With r2SCAN, we obtain for trigonal La<sub>3</sub>Ga<sub>3</sub>Al<sub>2</sub>SnO<sub>14</sub> (P321, trigonal) a computed energy band gap of 4.49 eV.
Calculations on a (111) slab of cubic Li<sub>2</sub>PtGa (F-43m, cubic) with r2SCAN yield a surface energy of 0.80 J m-2.
With PBEsol+DMFT at 600 K, we obtain for rhombohedral Sr<sub>6</sub>Nb<sub>7</sub>O<sub>21</sub> (R-3, rhombohedral) a proportion of states on the magnetic ions at the poorer edge of the DMFT band gap, defined as 0 if the gap is absent or set by a broad band of 0.00 %.
With r2SCAN, we obtain for a (010) slab of orthorhombic Ca<sub>2</sub>In (Pnma, orthorhombic) a surface energy of 0.71 J m-2.
Calculations on rhombohedral AlGeSe (R-3m, rhombohedral) with rev-vdW-DF2 yield a formation energy of -0.51 eV per atom.
With the RPA on the spins' coupling (on r2SCAN+U's orbitals), we obtain for triclinic Fe<sub>5</sub>(PO<sub>4</sub>)<sub>4</sub> (P-1, triclinic) (remark: too small to rank the orders) an E<sub>AFM</sub> − E<sub>FM</sub> (RPA) of -5 meV per magnetic atom.
With PBEsol+DMFT at 600 K, paramagnetic, we obtain for rhombohedral Ni<sub>2</sub>InSbO<sub>6</sub> (R3, rhombohedral) a largest single-axis instantaneous local moment from dynamical mean-field theory of 1.92 μB, a largest dynamically screened local magnetic moment along a single axis in the paramagnetic phase (DMFT) of 1.89 μB and a gap in the paramagnetic DMFT spectral function of 2.4 eV.
Calculations on a (100) slab of monoclinic PtC<sub>8</sub>S<sub>4</sub>F<sub>12</sub> (P2<sub>1</sub>/c, monoclinic) with r2SCAN+D4 yield a surface energy of 0.11 J m-2.
With PBEsol+DMFT at 600 K, paramagnetic, we obtain for monoclinic CuGeO<sub>3</sub> (P2<sub>1</sub>/c, monoclinic) a largest single-axis instantaneous local moment from dynamical mean-field theory of 0.95 μB and a largest dynamically screened local magnetic moment along a single axis in the paramagnetic phase (DMFT) of 0.90 μB.
Calculations on hexagonal Ti<sub>2</sub>SiN (P6<sub>3</sub>/mmc, hexagonal) (compare: mixture) with RPBE against the same mixture relaxed again yield a ΔE<sub>RPBE</sub> vs. competing-phase mixture of 30 meV/atom.
Calculations on rhombohedral MnPd<sub>4</sub>Al<sub>3</sub> (R-3m, rhombohedral) with r2SCAN yield a computed energy band gap of 0.00 eV.
Calculations on the (2 1 0) face of orthorhombic NaGdTi₂O₆ (Pmn2₁, orthorhombic) with r2SCAN+U yield a surface energy of 1.20 J m-2.
With HSE06, we obtain for monoclinic Ba<sub>2</sub>PbO<sub>3</sub> (P2<sub>1</sub>/c, monoclinic) a mean atomic volume of 21.1 A^3/atom.
With r2SCAN, we obtain for hexagonal HfMoP (P-62m, hexagonal) a mean atomic volume of 15.6 A^3/atom.
Calculations on Rb6O2Te (P4/mmm) with r2SCAN yield a mean atomic volume of 39.4 A^3/atom.
Calculations on triclinic MnSb<sub>2</sub>F<sub>12</sub> (P-1, triclinic) with r2SCAN+rVV10 yield a formation energy of -2.60 eV per atom.
Calculations on cubic Ti<sub>6</sub>Co<sub>7</sub>Al<sub>17</sub> (Fm-3m, cubic) (double counting: fixed, bands: pbesol, kelvin: 600) with PBEsol+DMFT at 600 K with a fixed double counting, paramagnetic yield a gap in the paramagnetic DMFT spectral function of 0.0 eV, a m*/m<sub>band</sub> (DMFT) of 1.24, a coefficient of the T-linear electronic heat capacity per formula unit in DMFT of 50.5 mJ/(mol K²), a long-time local moment from DMFT of 0.13 μB and a largest single-axis instantaneous local moment from dynamical mean-field theory of 1.67 μB.
With r2SCAN, we obtain for TiNiSb (F-43m) a mean atomic volume of 17.3 A^3/atom. In the lab, TiNiSb (F-43m) shows a volume of 16.92 Å³/atom (diffraction).
With r2SCAN, we obtain for hexagonal TaMnGe (P-62m, hexagonal) a B<sub>0</sub> of 161 GPa.
Calculations on rock-salt HgPo with HSE06 yield a computed energy band gap of 0.00 eV.
Calculations on hexagonal SrPd<sub>5</sub> (P6/mmm, hexagonal) with r2SCAN+rVV10 yield a rigidity modulus of 53 GPa and a Young's modulus of 140 GPa.
With PBE0, we obtain for AgAlSiO4 (P63) a magnetization M of 0.00 Bohr magnetons per atom.
Calculations on cubic Cu<sub>4</sub>MnS<sub>4</sub> (P-43m, cubic) with r2SCAN yield a rigidity modulus of 26 GPa and a Young's modulus of 69 GPa.
With r2SCAN+rVV10, we obtain for antiperovskite Ca<sub>3</sub>SbN a magnetization M of 0.00 Bohr magnetons per atom.